Simulation summary

TiIrAl (P-62m) / r2SCAN / density of states within about 0.2 eV of the Fermi level 0.252 states/eV per atom
L12 Ni3Pd (Pm-3m) / PBEsol+DMFT / largest lasting moment of a d shell in the paramagnet 0.461 μB / largest instantaneous moment of a d shell 1.046 μB / mass enhancement of the quasiparticles 2.764
ZrRuZn2 (#123), same cell size and shape as ZrRuAu2 / r2SCAN / mean distance to the nearest neighbour 2.772 Å / mean distance from the Zn site to its 12 nearest neighbours 2.887 Å
Ta5VSn6 (#12) / GAM (remark: doubtful: it includes the strain energy of another functional's geometry) / energy of mixing from VSn and TaSn in the P6/mmm structure 12.61 meV/atom
LaYCd2 (#225) / PET-OMat-S (machine-learned potential) / shear modulus (Hill average) 17.76 GPa / Young's modulus (Hill average) 47.13 GPa / elastic constant C11 56.65 GPa / elastic constant C12 39.63 GPa / elastic constant C44 28.93 GPa / Poisson's ratio (Hill average) 0.327
rutile-type ruthenium dioxide / PBEsol / density of states within about 0.2 eV of the Fermi level 0.586 states/eV per atom / Drude plasma energy (mean over directions) 3.624 eV / Drude plasma energy (in the basal plane) 3.606 eV / Drude plasma energy (along c) 3.659 eV / resistivity times mean free path, ρλ (mean over directions) 11.72 10⁻¹⁶ Ω m² / resistivity times mean free path, ρλ (in the basal plane) 12.09 10⁻¹⁶ Ω m²; vs experiment: plasma energy 5.22 eV (Drude term of Drude-Lorentz fit, bulk), plasma energy 3.16 eV (in the basal plane, for light polarised along a, at 10 K and at room temperature, from optical reflectivity, on a single crystal)
LaNiGa (#12) / PBEsol / lowest optical phonon at the zone centre (negative if imaginary) 74.97 cm⁻¹ / electron-phonon coupling constant λ 0.518 / electrons' mean free path at 300 K 4.121 nm
FeCu4S4 (#121), at a pressure of 3 GPa / PBEsol / magnetic moment 0.44 μB per atom
γ′-gallium selenide, biaxially strained by -4.5% in the (0001) plane / rev-vdW-DF2 / energy relative to the unstrained cell 38.77 meV/atom / mean in-plane stress, positive in tension -5.735 GPa
YCuSTe (R-3m) / BEEF-vdW / electron effective mass 0.60 electron masses
oxygen (#63), at a pressure of 1.5 GPa / vdW-DF-cx (remark: without LO-TO splitting) / highest zone-center phonon 1530 cm⁻¹
VCr2 (C2/m) / PBEsol / calculated band gap 0.00 eV
Zr3VN4 (#25), same cell size and shape as Zr3TiN4 / r2SCAN / density of states within about 0.2 eV of the Fermi level 0.502 states/eV per atom
CsRbWF6 (#156) / r2SCAN / lowest optical phonon at the zone centre (negative if imaginary) 50.88 cm⁻¹
Tl3FBr2 (#71) / r2SCAN / hole mass (harmonic mean over directions) 0.533 m_e
beta-zirconium molybdate, -2.25% strain applied along the [001] axis / r2SCAN / lowest optical phonon at the zone centre (negative if imaginary) 66.44 cm⁻¹ / mean electronic relative permittivity 4.580 / long-wavelength refractive index (mean over directions) 2.140
LiScSe2 (#164) / PET-OMAD-S (machine-learned potential) (remark: without LO-TO splitting) / highest zone-center phonon 368 cm⁻¹
Pb6SSeTe4 (#156) / r²SCAN+rVV10 / volume 31.8 Å³ per atom
ordered LaAs0.5Sb0.5 (#166) / rev-vdW-DF2 / volume 32.2 Å³ per atom
Ta2Nb2GeSi (#99) / PET-OMat-S (machine-learned potential) / volume 17.0 Å³ per atom
SrInClBr2 (#11), biaxially strained by +2.4% in the (001) plane / r2SCAN / longest distance from Sr to its first shell of neighbours 3.208 Å / strain normal to the (001) plane -2.573 %
CuInSiTe4 (I-4) / B3LYP / volume 34.2 Å³ per atom
skippenite (Bi2Se2Te) / rVV10 / volume 31.9 Å³ per atom; vs experiment: volume 29.43 Å³/atom (diffraction)
Zn4SSeTe2 (#111) / PBEsol+D3 / formation energy -0.41 eV per atom